First-principles data

Task: estimate the GGA-PBEsol result for Sn₂MgBr₆ (space group P3̄1m, No. 162).
Answer: static permittivity 19.2

When BN (phase not stated) is measured, the static permittivity is 4.2 (ceramic, 298 K, at 1 MHz).
Q: What does GGA-PBEsol give for w-BN?
A: The static permittivity is 6.8.

Task: estimate the GGA-PBEsol result for Al₂InLuO₆ (space group R3, No. 146).
Answer: static permittivity 14.4

Q: What does PBE+D3(BJ) give for HfCl₄ (space group P2/c, No. 13)?
A: The static permittivity is 5.6.

Task: estimate the GGA-PBE result for Zn₄MgO₅ (space group R3m, No. 160) (remark: doubtful).
Answer: static permittivity 9.6

Q: What does GGA-PBE give for AlScIn₄N₆ (space group Cm, No. 8) (remark: doubtful)?
A: The static permittivity is 13.0.

Task: estimate the GGA-PBE result for ilmenite-type ZnGeO3 (space group R-3).
Answer: static permittivity 16.6

Q: What does GGA-PBEsol give for spinel Ga₂CdO₄?
A: The static permittivity is 11.6.

When LiNbO3 (R3c) is measured, the static permittivity is 28 (single crystal, 298 K, component along modulating field).
Task: estimate the GGA-PBEsol result for ferroelectric LiNbO3 (space group R3c).
Answer: static permittivity 38.5

Task: estimate the GGA-PBE result for wolframite-type TaScO₄ (space group P2/c, No. 13).
Answer: static permittivity 25.0

As measured, GaN (P63mc) has a static permittivity of 9 (hexagonal, 298 K).
Task: estimate the GGA-PBEsol result for wurtzite GaN.
Answer: static permittivity 10.5

Q: What does GGA-PBEsol give for Hf2TiSiO8 (space group I-4m2)?
A: The static permittivity is 16.5.

Q: What does GGA-PBEsol give for ZnGeO2 (space group Pm)?
A: The static permittivity is 14.5.

In the lab, Ga2O3 (alpha, corundum, R-3c) shows a static permittivity of 12.14 (film, in the basal plane, 300 K, infrared ellipsometry with LST relation).
Q: What does GGA-PBE give for alpha-Ga₂O₃?
A: The static permittivity is 16.2.

Task: estimate the GGA-PBEsol result for WMoSn₂O₁₀ (space group Pm, No. 6).
Answer: static permittivity 9.0

Task: estimate the GGA-PBE result for AlScYN₃ (space group P3m1, No. 156).
Answer: static permittivity 44.5

Task: estimate the r²SCAN result for TiHfGe₂O₈ (space group Immm, No. 71).
Answer: static permittivity 33.1

Q: What does GGA-PBEsol give for SrCaMg2O8 (space group P-1)?
A: The static permittivity is 10.4.

Q: What does GGA-PBEsol give for AlInScN₃ (space group P3m1, No. 156)?
A: The static permittivity is 33.8.

Task: estimate the GGA-PBEsol result for SbTaO₄ (space group Pc, No. 7).
Answer: static permittivity 34.4

Q: What does GGA-PBE give for KNa3Te2 (space group P-4m2)?
A: The static permittivity is 8.5.

Q: What does GGA-PBEsol give for RbCsO₂ (space group Imm2, No. 44)?
A: The static permittivity is 6.9.

Task: estimate the GGA-PBEsol result for Ti2N2O (space group Cmc21).
Answer: static permittivity 11.7

Q: What does GGA-PBE give for NbTaAs₂O₁₀ (space group P4mm, No. 99)?
A: The static permittivity is 15.4.

Q: What does GGA-PBEsol give for La2YLuO6 (space group P3m1)?
A: The static permittivity is 21.6.

Q: What does GGA-PBEsol give for AlInCu₂O₄ (space group P3̄m1, No. 164)?
A: The static permittivity is 9.5.

Q: What does GGA-PBE give for CsSrCl3 (space group Cmcm)?
A: The static permittivity is 6.7.

Task: estimate the GGA-PBEsol result for ZnGeSn₂O₆ (space group R3, No. 146).
Answer: static permittivity 38.6

Q: What does GGA-PBE give for vacancy-ordered double perovskite PtRb₂Cl₆?
A: The static permittivity is 6.9.

Task: estimate the PBE+D3(BJ) result for BiF₅ (space group I4/m, No. 87).
Answer: static permittivity 7.0

Q: What does GGA-PBEsol give for Sc₂GeSiO₇ (space group Cm, No. 8)?
A: The static permittivity is 11.6.

Q: What does GGA-PBEsol give for HfGeO₄ (space group Cmmm, No. 65)?
A: The static permittivity is 20.3.